Simulation summary

Within r²SCAN+SOC, the Sc₄C₂SSe(112̄0) surface (space group #187) (6.9 Å thick film) is found to have a calculated band gap of 1.21 eV.
Within MVS, the Ir₂FeMg(110) surface (space group #225) (6.4 Å thick film) is found to have a calculated band gap of 0.00 eV.
Within DFT (PBEsol), the (311) surface of L12 NbRu3 (space group Pm-3m) (4.6 Å film) is found to have a calculated band gap of 0.00 eV. Experimentally, bulk NbRu3 (phase not stated) has a band gap of 0 eV (a metal, no gap).
AgY (space group #166) was studied in SCAN, where its calculated band gap equals 0.00 eV. Measurements on AgY (B2 (CsCl type), Pm-3m) find a band gap of 0 eV (a metal, no gap).
the InAg₅Au₆(001) surface (space group #71) (6.1 Å thick film) was studied in HSEsol, where its calculated band gap equals 0.00 eV.
The (10-10) surface of Cu5Si (space group P-62m) (7.6 Å film) was studied in HSE06 hybrid DFT, where its calculated band gap equals 0.00 eV.
Within DFT-LDA, SnGa₃Pd (space group #11) is found to have a calculated band gap of 0.00 eV.
V4Cr (space group R-3m) was studied in HSE06 hybrid DFT, where its calculated band gap equals 0.00 eV.
Within DFT (PBEsol), Cs2K4I5Br (space group Amm2) is found to have a calculated band gap of 3.78 eV.
the Rh₅Nb(100) surface (space group #65) (3.8 Å thick film) was studied in DFT-LDA, where its calculated band gap equals 0.00 eV.
The (11-20) surface of Al5As3Sb2 (space group R3m) (4.1 Å film) was studied in HSE06 hybrid DFT, where its calculated band gap equals 2.39 eV.
Na2PdH4 (space group I4/mmm) was studied in DFT (PBEsol), where its calculated band gap equals 2.16 eV.
A (001) thin film of InCuAu (around 14 Å in thickness, indices relative to the ordered structure's axes, outermost In exchanged for Pd) was studied in HISS, where its calculated band gap equals 0.00 eV.
the ZnPt₃Ti₂(100) surface (space group #12) (12.3 Å thick film) was studied in r²SCAN+rVV10, where its calculated band gap equals 0.00 eV.
the SnPbS₂(010) surface (space group #12) (10.3 Å thick film) was studied in HSE06 hybrid DFT, where its calculated band gap equals 0.16 eV. In experiments on bulk SnPbS2 (Pnma), the optical gap is 1.05 eV.
Within DFT-LDA, the Al₂B₂P₃Sb(112̄0) surface (space group #160) (9.1 Å thick film) is found to have a calculated band gap of 0.38 eV.
Within optB88-vdW, the ZnNi₈Ir₂(100) surface (space group #12) (12.2 Å thick film) is found to have a calculated band gap of 0.00 eV.
In₅P₂AsSb₂ (space group #44) was studied in HISS, where its calculated band gap equals 0.45 eV.
Within HISS+SOC, the AuLa₃S₆(110) surface (space group #2) (7.1 Å thick film) is found to have a calculated band gap of 2.17 eV.
A nanosheet of AsP (space group #11) (layer count 3) was studied in r²SCAN+D3(BJ), where its calculated band gap equals 0.79 eV. Measurements on bulk P0.5As0.5 (alloy, Cmce) find a band gap of 0.26 eV (absorption edge from polarised infrared reflection).
The (010) surface of Au9Sn (space group C2/m) (6.2 Å film) was studied in HSE06 hybrid DFT, where its calculated band gap equals 0.00 eV.
Within HSE06 hybrid DFT, the InIr₂Mg(110) surface (space group #225) (8.9 Å thick film) is found to have a calculated band gap of 0.00 eV.
A (010) thin film of AlAgTe₂ (approximately 9 Å thick, {110} in cubic notation, with selenium replacing the outermost tellurium) was studied in HSE06 hybrid DFT, where its calculated band gap equals 1.90 eV.
The (100) surface of Na2AgPO4 (space group I-42m) (12.1 Å film) was studied in HSEsol, where its calculated band gap equals 2.14 eV.
Within HISS, GaKH₂ (space group #63) is found to have a calculated band gap of 2.05 eV.
Within HSE06 hybrid DFT, a (101) thin film of Co₂BaSi₂ (around 11 Å in thickness, indices relative to the ordered structure's axes, outermost Si exchanged for Pb) is found to have a calculated band gap of 0.00 eV.
Hg₂Zn₂S₃Se (space group #6) was studied in HSE06 hybrid DFT, where its calculated band gap equals 1.14 eV.
CaOCl (space group #12) was studied in HSE06+D3, where its calculated band gap equals 5.16 eV.
the Ga₄InAs₄Sb(010) surface (space group #44) (8.3 Å thick film) was studied in r²SCAN+D3(BJ), where its calculated band gap equals 0.93 eV.
Within DFT (PBEsol), K₄ICl₃ (space group #221) is found to have a calculated band gap of 4.52 eV.
Al₂HgSe₂ (space group #12) was studied in AK13, where its calculated band gap equals 2.20 eV.
Mg2Cd3Te5 (space group I-4m2) was studied in HSE06 hybrid DFT, where its calculated band gap equals 2.12 eV. In the lab, Cd0.6Mg0.4Te (alloy, F-43m) shows a band gap of 2.35 eV (film, 5 K).